Relaxed structures from a DFT study of Br on O's site in LiNbO3 (R3c)

They can include metastable forms and reference structures, such as a clean host or a free molecule. Learned potentials proposed many of the starting structures, and made any amorphous part.

A periodic cell (BrLi38Nb38O113, charge +4, atomic moments summing to 0.8 μB), relaxed in r2SCAN with forces of up to 0.11 eV/Å left:
190
Lattice="7.7065 10.3818 4.6279 12.8441 -1.4831 -4.6279 -5.1376 11.8649 -4.6279" pbc="T T T"
O 8.532 8.825 -7.707
O 8.621 11.643 -7.7
O 6.17 10.592 -7.57
Li 10.449 8.825 -6.967
Li 5.146 8.932 -6.916
Nb 7.884 10.091 -6.521
Nb 10.401 14.943 -6.356
Nb 10.295 5.906 -6.256
Nb 2.561 10.366 -6.23
O 9.624 13.248 -5.5
O 9.277 4.574 -5.372
O 11.961 5.734 -5.366
O 6.812 5.77 -5.381
O 4.477 7.488 -5.372
O 9.61 7.467 -5.38
O 1.578 9.001 -5.356
O 11.847 9.025 -5.367
O 6.734 9.096 -5.386
O 4.239 10.226 -5.36
O 4.096 13.437 -5.391
Br 7.779 13.364 -5.358
O 11.995 14.643 -5.394
O 11.856 17.919 -5.375
O 12.177 2.994 -5.315
O -0.881 10.196 -5.344
O 9.357 10.24 -5.345
O 1.859 11.908 -5.348
O 12.197 11.923 -5.345
O 9.593 16.31 -5.344
O 6.565 14.844 -5.241
Li 10.27 2.988 -4.675
Li 2.602 7.448 -4.585
Li 7.701 7.439 -4.627
Li 12.857 7.418 -4.623
Li -0.01 11.84 -4.628
Li 7.703 16.311 -4.572
Li 12.81 16.284 -4.638
Li 10.324 11.775 -4.527
Li 4.979 11.885 -4.49
Nb 15.368 17.605 -4.055
Nb 7.651 4.514 -3.98
Nb 10.287 8.865 -3.955
Nb 2.51 13.342 -3.976
Nb 10.303 17.824 -3.952
Nb 10.242 0.011 -3.906
Nb 12.833 4.475 -3.902
Nb 0.033 8.896 -3.901
Nb 5.142 8.921 -3.932
Nb -2.494 13.342 -3.933
Nb 12.856 13.339 -3.913
Li 12.844 1.464 -3.359
O 3.537 3.069 -3.091
O 8.627 3.081 -3.097
O 6.005 4.281 -3.074
O 11.145 4.272 -3.065
O 11.273 7.533 -3.05
O 6.144 7.567 -3.069
O -1.653 8.685 -3.05
O 8.608 8.706 -3.071
O 5.808 10.492 -3.083
O -1.817 14.911 -3.138
O 3.251 14.886 -3.083
O 13.533 14.902 -3.064
O 1.011 16.436 -3.066
O 11.3 16.448 -3.076
O 16.419 16.386 -3.082
O 3.465 17.617 -3.051
O 8.578 -0.182 -3.042
O 5.821 1.537 -3.044
O 10.932 1.564 -3.03
O 13.851 3.09 -3.045
O 3.268 5.959 -3.029
O 8.375 6.002 -3.05
O 13.538 5.999 -3.033
O 1.025 7.533 -3.036
O 3.478 8.714 -3.049
O 13.736 8.716 -3.031
O 0.697 10.443 -3.034
O 10.981 10.421 -3.034
O 16.105 10.444 -3.03
O 8.727 11.872 -3.001
O -1.55 11.973 -3.043
O 3.537 11.992 -3.037
O 13.872 11.987 -3.049
O 11.203 13.142 -3.021
O 0.882 13.175 -3.045
O 5.949 13.192 -3.032
O 16.345 13.181 -3.032
O 8.492 14.947 -2.998
O 6.15 16.477 -3.027
O 8.615 17.63 -3.038
O 13.765 17.637 -3.048
O 10.974 19.334 -3.041
Li 7.673 10.298 -2.388
Nb 7.717 13.339 -2.384
Li 10.38 14.84 -2.387
Li 5.122 14.889 -2.425
Li 7.645 1.452 -2.342
Li 0.032 5.935 -2.301
Li 10.28 5.94 -2.315
Li 5.15 5.962 -2.321
Li 15.424 5.994 -2.339
Li 2.546 10.351 -2.324
Li 12.896 10.362 -2.311
Li 0.013 14.832 -2.31
Li 15.407 14.804 -2.305
Li 7.696 19.312 -2.317
Nb 10.064 3.002 -1.705
Nb 2.619 16.226 -1.669
Nb 0.005 2.975 -1.628
Nb 5.112 2.977 -1.645
Nb 2.57 7.425 -1.579
Nb 12.837 7.413 -1.597
Nb 18.006 7.426 -1.614
Nb 7.733 7.452 -1.629
Nb 10.356 11.76 -1.606
Nb 0.03 11.872 -1.591
Nb 5.024 11.851 -1.612
Nb 15.409 11.853 -1.586
Nb 12.821 16.328 -1.636
Nb 7.769 16.419 -1.615
Nb 5.165 20.754 -1.591
O 6.887 11.899 -0.895
O 9.389 13.354 -0.89
O 6.872 14.779 -0.905
O 4.133 1.597 -0.767
O 4.464 4.515 -0.753
O 9.532 4.55 -0.762
O 7.026 9.03 -0.788
O 14.722 13.418 -0.759
O 11.812 14.945 -0.78
O 4.307 16.103 -0.789
O 1.867 17.813 -0.765
O 4.142 19.38 -0.757
O 1.909 0.061 -0.749
O 1.638 2.791 -0.69
O 6.79 2.786 -0.743
O 1.579 6.057 -0.724
O 6.718 6.075 -0.75
O 11.834 6.056 -0.733
O 4.262 7.242 -0.736
O 14.527 7.214 -0.729
O 9.373 7.277 -0.727
O 1.891 8.96 -0.711
O 12.175 8.964 -0.729
O 17.34 8.955 -0.7
O 4.167 10.462 -0.702
O 9.336 10.473 -0.683
O 14.433 10.492 -0.718
O 19.575 10.543 -0.681
O 1.704 11.676 -0.725
O 11.997 11.701 -0.703
O 17.097 11.686 -0.718
O 4.417 13.387 -0.707
O 1.618 14.945 -0.733
O 9.4 16.188 -0.692
O 7.008 17.867 -0.706
O 1.691 20.583 -0.717
Li 2.581 4.448 -0.067
Li 7.687 4.47 -0.015
Li 5.149 8.893 0.008
Li 10.312 8.879 0.041
Li 15.416 8.895 0
Li 12.853 13.352 -0.01
Li 5.164 17.796 -0.003
Li 2.554 13.329 0.052
Li 7.722 13.343 0.309
Nb 10.281 5.938 0.705
Nb 5.217 5.951 0.656
Nb 2.567 10.384 0.737
Nb 7.73 10.356 0.69
Nb 12.854 10.365 0.73
Nb 5.118 14.82 0.689
Nb 10.291 14.866 0.689
O 5.857 16.346 1.549
O 3.486 5.791 1.56
O 5.844 7.483 1.573
O 10.948 7.491 1.572
O 3.579 9.03 1.602
O 8.67 9.037 1.602
O 13.849 8.999 1.588
O 6.042 10.225 1.567
O 11.172 10.182 1.584
O 8.382 11.925 1.567
O 6.144 13.466 1.558
O 8.604 14.649 1.563
Li 7.736 7.404 2.264
Li 10.267 11.842 2.304
Li 5.144 11.878 2.326
Li 7.731 10.412 4.411

A periodic cell (BrLi38Nb38O113, charge +7), relaxed in r2SCAN with forces of up to 0.17 eV/Å left:
190
Lattice="7.7065 10.3818 4.6279 12.8441 -1.4831 -4.6279 -5.1376 11.8649 -4.6279" pbc="T T T"
O 8.31 9.161 -7.776
O 6.012 10.624 -7.549
Li 10.292 8.939 -7.003
Li 5.002 8.804 -6.928
Li 7.711 13.551 -6.774
Br 5.239 11.875 -6.529
Nb 2.445 10.278 -6.254
Nb 10.278 6.013 -6.23
Nb 7.782 10.084 -6.164
Nb 10.259 14.833 -6.24
O 7.14 11.883 -5.608
O 9.248 4.611 -5.38
O 9.546 7.526 -5.357
O -0.837 10.201 -5.351
O 4.277 10.213 -5.412
O 9.431 10.23 -5.355
O 1.981 11.912 -5.382
O 12.164 11.938 -5.351
O 4.197 13.473 -5.406
O 9.246 13.453 -5.386
O 6.774 14.636 -5.364
O 11.954 14.653 -5.359
O 11.836 17.893 -5.361
O 12.133 2.949 -5.306
O 11.912 5.746 -5.32
O 6.807 5.769 -5.338
O 4.44 7.492 -5.34
O 6.745 8.887 -5.275
O 1.579 8.966 -5.304
O 11.834 9.01 -5.333
O 9.586 16.34 -5.32
Li 10.272 3.109 -4.717
Li 2.547 7.362 -4.584
Li 12.825 7.419 -4.59
Li 0.175 11.746 -4.62
Li 10.285 11.877 -4.623
Li 7.678 16.329 -4.585
Li 12.809 16.304 -4.613
Li 7.723 7.351 -4.503
Li 4.988 11.812 -4.169
Nb -2.155 13.392 -4.202
Nb 7.794 4.475 -3.971
Nb 15.342 17.749 -3.994
Nb 12.881 4.457 -3.936
Nb 5.085 8.842 -3.857
Nb -0.027 8.889 -3.868
Nb 10.284 8.882 -3.871
Nb 2.529 13.363 -3.909
Nb 7.733 13.378 -3.901
Nb 12.78 13.414 -3.947
Nb 10.248 17.766 -3.905
O 5.871 1.588 -3.076
O 8.74 3.086 -3.058
O 11.147 4.207 -3.051
O 6.04 4.337 -3.068
O 5.789 10.429 -3.054
O 16.069 10.449 -3.055
O 6.028 13.117 -3.09
O 0.878 13.179 -3.057
O 10.932 19.363 -3.059
O 8.906 -0.089 -2.95
O 10.992 1.299 -2.954
O 3.574 3.084 -3.01
O 13.834 3.083 -3.03
O 3.244 6.001 -3.035
O 8.393 5.991 -3.028
O 13.498 5.969 -3.019
O 0.971 7.538 -3.008
O 6.103 7.541 -2.985
O 11.266 7.52 -3.018
O 3.416 8.734 -3.005
O 8.593 8.705 -3.021
O 13.709 8.707 -3.006
O -1.715 8.753 -3.017
O 10.942 10.444 -3.03
O 0.653 10.462 -3.05
O -1.639 12.016 -3.017
O 3.528 12.018 -3.004
O 8.684 11.975 -3.047
O 13.784 11.979 -3.042
O 11.152 13.19 -3.035
O 16.3 13.192 -3.048
O -1.905 14.87 -3.046
O 3.255 14.896 -3.026
O 8.381 14.87 -3.012
O 13.518 14.908 -3.033
O 0.992 16.43 -3.031
O 6.136 16.445 -3.023
O 11.276 16.446 -3.021
O 16.384 16.522 -3.027
O 3.469 17.637 -2.998
O 8.591 17.611 -3.011
O 13.728 17.664 -3.01
Li 7.723 1.524 -2.301
Li 15.369 5.933 -2.297
Li -0.018 5.98 -2.32
Li 5.125 6.006 -2.294
Li 10.278 6.008 -2.283
Li 12.778 10.345 -2.34
Li 2.522 10.413 -2.277
Li 7.687 10.359 -2.298
Li 0.006 14.835 -2.256
Li 5.171 14.815 -2.316
Li 10.264 14.851 -2.282
Li 15.425 14.866 -2.338
Li 7.676 19.259 -2.313
Nb 5.302 3.114 -1.753
Nb 0.108 3.074 -1.704
Nb 15.244 11.913 -1.744
Nb 10.252 3.171 -1.591
Nb 2.545 7.421 -1.576
Nb 7.719 7.419 -1.553
Nb 12.819 7.401 -1.57
Nb -0.038 11.855 -1.574
Nb 5.139 11.863 -1.579
Nb 10.245 11.862 -1.607
Nb 2.597 16.282 -1.603
Nb 7.688 16.333 -1.556
Nb 12.858 16.332 -1.594
Nb 5.192 20.777 -1.581
O 4.397 1.546 -0.765
O 6.882 2.817 -0.756
O 17.15 8.89 -0.793
O 17.122 11.831 -0.807
O 1.965 0.122 -0.698
O 4.44 4.468 -0.717
O 9.521 4.567 -0.664
O 1.532 6.028 -0.721
O 6.7 6.044 -0.722
O 11.805 6.036 -0.715
O 4.219 7.21 -0.722
O 14.5 7.172 -0.728
O 9.384 7.251 -0.679
O 1.865 8.951 -0.704
O 7.028 8.963 -0.704
O 12.2 8.961 -0.688
O 19.704 10.394 -0.718
O 4.155 10.529 -0.67
O 9.283 10.51 -0.706
O 14.508 10.519 -0.691
O 1.65 11.669 -0.724
O 6.787 11.694 -0.67
O 11.966 11.678 -0.737
O 4.481 13.383 -0.665
O 9.601 13.396 -0.697
O 14.731 13.42 -0.733
O 1.578 14.97 -0.71
O 6.697 14.954 -0.709
O 11.857 14.956 -0.707
O 9.369 16.118 -0.703
O 4.243 16.151 -0.697
O 1.887 17.885 -0.705
O 7.008 17.871 -0.687
O 4.148 19.486 -0.676
O 1.61 20.608 -0.734
O 1.668 2.74 -0.639
Li 15.28 8.79 -0.077
Li 5.121 8.89 -0.074
Nb 17.963 10.374 -0.071
Li 2.567 13.345 -0.082
Li 7.707 13.345 -0.053
Li 12.856 13.353 -0.083
Li 2.538 4.457 0.038
Li 10.296 8.92 0.013
Li 5.117 17.828 0.02
Li 7.689 4.498 0.083
Nb 5.109 5.85 0.676
Nb 2.515 10.376 0.725
Nb 7.718 10.36 0.731
Nb 12.84 10.452 0.671
Nb 10.354 14.841 0.687
Nb 5.146 14.874 0.744
Nb 10.291 5.977 0.779
Li 5.127 11.875 1.323
O 3.447 5.735 1.589
O 5.841 7.441 1.564
O 10.985 7.514 1.629
O 3.541 9.001 1.572
O 8.729 9.047 1.645
O 13.924 9.079 1.579
O 6.031 10.197 1.595
O 11.22 10.223 1.607
O 8.386 11.93 1.595
O 6.144 13.489 1.622
O 8.625 14.676 1.634
O 5.806 16.414 1.619
Li 10.264 11.843 2.116
Li 7.754 7.417 2.277
Nb 5.139 8.718 2.877
Li 7.838 10.237 4.32

A periodic cell (BrLi38Nb38O113, charge +6, atomic moments summing to 0.8 μB), relaxed in r2SCAN:
190
Lattice="7.7065 10.3818 4.6279 12.8441 -1.4831 -4.6279 -5.1376 11.8649 -4.6279" pbc="T T T"
O 8.559 8.809 -7.737
O 6.183 10.568 -7.57
O 8.582 11.714 -7.584
Li 10.459 8.815 -6.983
Li 5.127 8.91 -6.917
Nb 7.868 10.014 -6.523
Nb 10.421 15.071 -6.427
Nb 10.263 5.913 -6.265
Nb 2.566 10.356 -6.226
Br 7.678 13.283 -5.925
O 9.275 4.568 -5.362
O 11.937 5.724 -5.358
O 6.799 5.766 -5.382
O 4.462 7.472 -5.372
O 9.591 7.473 -5.392
O 6.727 9.039 -5.388
O 11.827 9.023 -5.374
O 4.246 10.209 -5.361
O 1.877 11.925 -5.362
O 12.152 11.929 -5.352
O 4.166 13.451 -5.356
O 9.259 13.493 -5.361
O 11.91 14.636 -5.374
O 6.852 14.673 -5.376
O 9.579 16.381 -5.366
O 11.856 17.925 -5.377
O 12.19 2.963 -5.306
O 1.571 9.01 -5.35
O -0.895 10.2 -5.337
O 9.321 10.262 -5.339
Li 10.281 2.996 -4.779
Li 2.579 7.438 -4.588
Li 7.695 7.434 -4.626
Li 12.846 7.431 -4.631
Li -0.014 11.842 -4.627
Li 10.224 11.857 -4.56
Li 12.794 16.274 -4.636
Li 4.977 11.868 -4.478
Li 7.753 16.291 -4.548
Nb 15.357 17.589 -4.07
Nb 7.612 4.547 -4.018
Nb 10.291 8.874 -3.966
Nb 2.497 13.335 -3.976
Nb 10.283 17.845 -3.958
Nb 10.239 -0.037 -3.932
Nb 12.831 4.508 -3.939
Nb 0.024 8.9 -3.898
Nb 5.133 8.905 -3.926
Nb -2.519 13.34 -3.924
Nb 12.836 13.323 -3.91
Li 12.862 1.499 -3.78
O 8.615 3.047 -3.086
O 3.53 3.081 -3.071
O 13.842 3.082 -3.063
O 6.005 4.281 -3.061
O 6.144 7.546 -3.069
O -1.661 8.669 -3.051
O 8.6 8.692 -3.078
O 5.802 10.475 -3.084
O 8.689 11.923 -3.062
O 11.155 13.143 -3.053
O 5.987 13.174 -3.085
O 3.231 14.885 -3.087
O 13.509 14.897 -3.074
O 0.978 16.434 -3.057
O 6.161 16.437 -3.053
O 16.408 16.372 -3.081
O 11.288 16.462 -3.082
O 3.466 17.593 -3.069
O 8.6 -0.17 -3.03
O 5.783 1.542 -3.038
O 11.025 1.507 -2.966
O 11.172 4.229 -3.037
O 3.252 5.957 -3.038
O 8.388 5.971 -3.047
O 13.524 6.005 -3.036
O 1.017 7.539 -3.034
O 11.261 7.542 -3.046
O 3.467 8.708 -3.046
O 13.726 8.718 -3.03
O 10.963 10.427 -3.047
O 0.671 10.453 -3.03
O 16.096 10.451 -3.02
O -1.58 11.981 -3.031
O 3.532 11.99 -3.042
O 13.851 11.993 -3.03
O 0.872 13.176 -3.04
O 16.337 13.17 -3.037
O -1.916 14.894 -3.022
O 8.446 14.927 -3.03
O 8.61 17.635 -3.036
O 13.767 17.633 -3.049
O 10.968 19.354 -3.048
Li 7.597 1.422 -2.353
Li 7.68 10.317 -2.422
Li 10.342 14.845 -2.426
Li 5.105 14.865 -2.44
Li 0.026 5.947 -2.332
Li 10.292 5.933 -2.304
Li 5.132 5.97 -2.345
Li 15.4 6.063 -2.339
Li 2.53 10.353 -2.326
Li 12.885 10.365 -2.307
Nb 7.705 13.346 -2.338
Li -0.022 14.824 -2.285
Li 15.383 14.787 -2.339
Li 7.693 19.322 -2.311
Nb 10.004 2.984 -1.79
Nb 7.748 7.465 -1.652
Nb 2.602 16.215 -1.678
Nb 12.785 16.324 -1.658
Nb 5.11 2.98 -1.636
Nb 2.566 7.437 -1.583
Nb 12.821 7.424 -1.59
Nb 18.01 7.404 -1.632
Nb 5.015 11.845 -1.624
Nb 10.348 11.765 -1.628
Nb 15.413 11.846 -1.576
Nb 0.016 11.883 -1.584
Nb 7.754 16.421 -1.62
Nb 5.151 20.759 -1.58
O 6.873 11.892 -0.889
O 9.38 13.35 -0.885
O 6.854 14.788 -0.887
O 6.801 2.782 -0.755
O 6.734 6.055 -0.756
O 7.02 9.007 -0.784
O 14.725 13.414 -0.752
O 11.807 14.931 -0.784
O 4.285 16.102 -0.784
O 1.851 17.806 -0.776
O 4.133 19.367 -0.773
O 1.88 0.053 -0.702
O 4.109 1.628 -0.716
O 1.589 2.773 -0.659
O 4.447 4.509 -0.731
O 9.619 4.482 -0.739
O 11.848 6.048 -0.73
O 1.565 6.059 -0.73
O 4.261 7.24 -0.749
O 9.373 7.232 -0.732
O 14.523 7.242 -0.733
O 1.888 8.962 -0.706
O 12.155 8.97 -0.723
O 17.357 8.955 -0.692
O 4.155 10.476 -0.699
O 9.305 10.473 -0.731
O 14.424 10.503 -0.705
O 19.585 10.563 -0.674
O 1.682 11.689 -0.712
O 11.968 11.701 -0.705
O 17.102 11.687 -0.685
O 4.419 13.397 -0.741
O 1.576 14.95 -0.737
O 9.391 16.173 -0.716
O 7 17.867 -0.71
O 1.689 20.573 -0.724
Li 2.549 4.447 -0.15
Li 7.734 4.447 -0.019
Li 5.131 8.901 -0.003
Li 10.289 8.882 0.036
Li 15.403 8.901 -0.006
Li 2.551 13.341 0.048
Li 12.846 13.334 -0.012
Li 5.157 17.797 -0.011
Li 7.711 13.342 0.296
Nb 5.273 5.957 0.605
Nb 10.298 5.935 0.717
Nb 2.552 10.394 0.74
Nb 7.725 10.351 0.67
Nb 12.833 10.36 0.735
Nb 5.106 14.827 0.673
Nb 10.295 14.864 0.674
O 3.48 5.861 1.541
O 8.394 11.921 1.549
O 6.129 13.452 1.542
O 8.595 14.651 1.549
O 5.851 7.485 1.565
O 10.948 7.483 1.587
O 8.678 9.04 1.588
O 13.846 9.014 1.596
O 3.582 9.051 1.602
O 6.049 10.226 1.563
O 11.157 10.186 1.604
O 5.844 16.336 1.552
Li 7.755 7.397 2.248
Li 10.266 11.841 2.298
Li 5.133 11.868 2.298
Nb 7.698 13.355 2.919
Li 7.694 10.39 4.34

A periodic cell (BrLi16Nb16O47, charge +7), relaxed in r2SCAN with forces of up to 0.26 eV/Å left:
80
Lattice="-5.1376 -8.8986 0 -10.2753 0 0 -5.1376 -2.9662 -9.2559" pbc="T T T"
Nb -15.417 -5.995 -8.771
Li -10.263 -2.91 -8.81
Nb -10.445 -5.746 -8.67
Nb -17.947 -10.38 -8.541
Nb -12.866 -10.371 -8.512
Li -10.325 -9.078 -8.524
O -17.36 -8.772 -7.684
O -11.977 -6.166 -7.691
O -14.501 -10.602 -7.586
O -9.363 -10.514 -7.582
O -12.112 -8.848 -7.587
O -14.564 -7.357 -7.622
O -6.786 -5.96 -7.642
O -14.539 -4.551 -7.636
O -9.665 -4.424 -7.577
O -11.831 -2.794 -7.604
O -6.652 -2.773 -7.618
O -9.515 -7.583 -7.381
Li -15.499 -9.025 -6.965
Li -12.655 -4.496 -6.891
Li -7.775 -4.314 -6.948
Nb -4.956 -3.269 -6.503
Nb -13.14 -7.41 -6.343
Nb -7.456 -7.166 -6.348
Br -10.165 -8.589 -6.089
Nb -10.293 -2.929 -6.12
O -8.373 -5.86 -5.367
O -6.125 -4.243 -5.35
O -16.154 -10.279 -5.291
O -13.815 -8.792 -5.301
O -8.725 -8.653 -5.257
O -16.254 -7.545 -5.311
O -11.139 -7.487 -5.299
O -13.506 -5.873 -5.335
O -11.286 -4.315 -5.279
O -13.8 -3.084 -5.303
O -8.615 -3.1 -5.266
Li -10.196 -5.882 -4.556
Li -5.099 -5.862 -4.61
Li -12.948 -10.325 -4.486
Li -2.722 -1.47 -4.51
Nb -7.644 -4.391 -3.959
Nb -15.515 -8.883 -3.898
Nb -12.82 -4.459 -3.917
O -6.72 -5.808 -3.066
O -4.266 -4.641 -3.081
O -11.991 -9.117 -2.967
O -14.731 -7.38 -3.028
O -9.546 -7.31 -2.958
O -11.868 -5.771 -2.96
O -9.366 -4.645 -3.01
O -12.205 -2.896 -2.952
O -7.034 -2.894 -2.99
O -9.314 -1.373 -2.993
O -6.816 -9.079 -2.929
O -4.147 -1.43 -2.888
Li -10.31 -2.99 -2.667
Li -5.169 -3.048 -2.476
Li -12.887 -7.365 -2.401
Li -7.631 -7.383 -2.341
Nb -10.279 -8.861 -2.227
Nb -5.142 -5.914 -1.771
Nb -10.188 -5.824 -1.642
Nb -7.901 -1.48 -1.641
Nb -2.559 -1.615 -1.523
O -8.603 -8.885 -0.766
O -11.146 -7.456 -0.82
O -6.194 -7.182 -0.684
O -13.825 -6.214 -0.681
O -11.056 -4.381 -0.679
O -5.7 -4.397 -0.679
O -8.668 -2.956 -0.68
O -5.991 -1.502 -0.745
O -13.541 -8.901 -0.624
O -8.648 -6.071 -0.601
O -11.122 -1.6 -0.641
O -3.49 -2.89 -0.489
Li -5.195 -8.775 -0.309
Li -12.907 -4.595 -0.203
Li -7.582 -4.5 -0.115

A periodic cell (BrLi38Nb38O113, charge +7), relaxed in r2SCAN:
190
Lattice="7.7065 10.3818 4.6279 12.8441 -1.4831 -4.6279 -5.1376 11.8649 -4.6279" pbc="T T T"
O 8.547 8.809 -7.727
O 6.174 10.585 -7.564
O 8.587 11.722 -7.597
Li 10.462 8.834 -6.988
Li 5.124 8.92 -6.902
Nb 7.863 10.033 -6.523
Nb 10.114 5.943 -6.36
Nb 10.553 15.048 -6.371
Nb 2.555 10.342 -6.223
Br 7.802 13.641 -6.13
O 9.283 4.567 -5.366
O 6.805 5.769 -5.393
O 11.907 5.806 -5.377
O 4.46 7.466 -5.366
O 9.567 7.479 -5.402
O 11.811 9.043 -5.381
O 6.718 9.056 -5.391
O 4.233 10.197 -5.356
O 1.872 11.917 -5.365
O 12.158 11.956 -5.366
O 4.165 13.449 -5.357
O 12.023 14.693 -5.35
O 6.843 14.772 -5.351
O 9.602 16.353 -5.384
O 11.868 17.914 -5.374
O 12.198 2.976 -5.304
O 1.566 9 -5.336
O -0.895 10.201 -5.329
O 9.314 10.267 -5.336
O 9.257 13.572 -5.296
Li 10.259 2.964 -4.789
Li 2.576 7.428 -4.572
Li 7.667 7.455 -4.62
Li 12.843 7.515 -4.649
Li -0.014 11.848 -4.633
Li 10.19 11.874 -4.559
Li 12.831 16.304 -4.577
Li 4.992 11.861 -4.49
Li 7.758 16.349 -4.533
Nb 12.65 4.632 -4.109
Nb 15.315 17.653 -4.125
Nb 7.602 4.549 -4.021
Nb 10.287 8.886 -3.965
Nb 2.511 13.32 -3.982
Nb 10.28 17.836 -3.965
Nb 10.226 -0.029 -3.92
Li 12.771 1.291 -3.908
Nb 0.022 8.895 -3.889
Nb 5.115 8.898 -3.917
Nb -2.531 13.338 -3.925
Nb 12.864 13.298 -3.888
O 8.589 3.041 -3.086
O 3.519 3.071 -3.07
O 11.118 4.24 -3.065
O 5.996 4.278 -3.078
O 6.14 7.541 -3.071
O 11.259 7.538 -3.065
O -1.671 8.672 -3.056
O 8.594 8.691 -3.081
O 5.796 10.468 -3.081
O 8.691 11.919 -3.057
O 11.166 13.142 -3.061
O 0.874 13.163 -3.052
O 5.985 13.164 -3.093
O 3.22 14.884 -3.091
O 13.514 14.879 -3.051
O 0.966 16.423 -3.056
O 16.378 16.376 -3.102
O 11.295 16.457 -3.083
O 3.45 17.595 -3.068
O 13.759 17.63 -3.059
O 10.959 19.344 -3.051
O 8.592 -0.174 -3.023
O 5.776 1.532 -3.049
O 11.024 1.536 -2.984
O 3.232 5.94 -3.015
O 13.5 5.918 -3.02
O 8.381 5.967 -3.047
O 1.002 7.526 -3.009
O 3.464 8.681 -3.025
O 13.726 8.679 -3.05
O 0.665 10.443 -3.017
O 10.963 10.423 -3.042
O 16.094 10.433 -3.019
O -1.577 11.994 -3.033
O 3.533 11.982 -3.044
O 13.854 11.956 -3.025
O 16.328 13.152 -3.042
O -1.936 14.919 -3.001
O 8.442 14.936 -3.02
O 6.145 16.448 -3.039
O 8.607 17.625 -3.045
O 13.59 2.757 -2.79
Li -0.008 5.933 -2.462
Li 7.676 10.317 -2.455
Li 7.584 1.407 -2.356
Li 15.365 6.012 -2.376
Nb 7.701 13.346 -2.354
Li 10.342 14.842 -2.425
Li 15.354 14.76 -2.358
Li 5.101 14.855 -2.449
Li 10.263 5.945 -2.288
Li 5.121 5.961 -2.347
Li 2.526 10.33 -2.317
Li 12.88 10.332 -2.301
Li 0.018 14.793 -2.315
Li 7.687 19.311 -2.313
Nb 9.973 2.993 -1.794
Nb 17.97 7.406 -1.653
Nb 7.743 7.465 -1.657
Nb 2.598 16.209 -1.68
Nb 12.782 16.323 -1.654
Nb 5.128 2.964 -1.646
Nb 2.542 7.398 -1.56
Nb 12.817 7.395 -1.605
Nb 5.017 11.833 -1.626
Nb 10.345 11.765 -1.624
Nb 15.41 11.832 -1.571
Nb 0.014 11.895 -1.59
Nb 7.754 16.414 -1.614
Nb 5.162 20.758 -1.585
O 6.873 11.894 -0.893
O 9.384 13.355 -0.888
O 6.848 14.784 -0.888
O 6.81 2.774 -0.763
O 4.471 4.51 -0.755
O 6.73 6.051 -0.755
O 7.015 9.005 -0.779
O 14.729 13.403 -0.755
O 11.806 14.928 -0.778
O 4.279 16.101 -0.785
O 1.848 17.809 -0.775
O 4.133 19.374 -0.777
O 1.891 0.066 -0.711
O 4.108 1.64 -0.71
O 1.583 2.795 -0.652
O 9.593 4.49 -0.743
O 11.825 6.046 -0.73
O 4.245 7.228 -0.743
O 9.364 7.236 -0.734
O 14.519 7.217 -0.745
O 1.88 8.941 -0.704
O 17.36 8.947 -0.685
O 12.165 8.951 -0.733
O 4.143 10.461 -0.71
O 9.31 10.473 -0.722
O 14.427 10.483 -0.703
O 19.588 10.58 -0.68
O 1.676 11.675 -0.71
O 11.972 11.689 -0.711
O 17.1 11.672 -0.693
O 4.421 13.388 -0.745
O 1.591 14.937 -0.728
O 9.386 16.181 -0.704
O 7.003 17.87 -0.71
O 1.69 20.578 -0.737
O 1.565 6.013 -0.641
Li 2.626 4.425 -0.24
Li 5.153 17.794 -0.065
Li 7.727 4.441 -0.014
Li 5.128 8.885 -0.024
Li 10.286 8.875 0.034
Li 15.395 8.882 -0.002
Li 2.565 13.325 0.037
Li 12.85 13.32 -0.019
Li 7.703 13.341 0.275
Nb 5.276 5.948 0.594
Nb 10.285 5.932 0.721
Nb 7.718 10.345 0.662
Nb 12.833 10.343 0.724
Nb 2.555 10.389 0.73
Nb 5.095 14.821 0.668
Nb 10.304 14.851 0.665
O 3.442 5.817 1.507
O 6.126 13.455 1.544
O 8.584 14.653 1.532
O 5.839 7.473 1.566
O 10.938 7.483 1.588
O 3.582 9.029 1.597
O 8.67 9.046 1.594
O 13.841 9.002 1.597
O 6.047 10.227 1.561
O 11.155 10.175 1.596
O 8.392 11.92 1.555
O 5.827 16.336 1.551
Li 7.752 7.402 2.214
Li 10.279 11.823 2.285
Li 5.136 11.873 2.307
Nb 7.717 13.358 2.882
Li 7.696 10.398 4.276
